Compound, Space group, System, Method, Average volume per atom [Å³/atom], experiment
rock-salt ScS, -, ε_biax = +0.75% in the (110) plane, BLYP, 19.0, unstrained ScS (Fm-3m): volume = 17.23 Å³/atom (diffraction)
ordered Zr0.25Ti0.75S2, "C222, No. 21", ε_biax = -1.5% in the (001) plane, r2SCAN meta-GGA, 20.7, -
CuAu-ordered GaAs0.5P0.5, -, -, DFT (PBEsol), 21.3, -
ZnV2O6, "C2, No. 5", -, DFT (PBEsol), 13.1, volume = 11.07 Å³/atom (diffraction)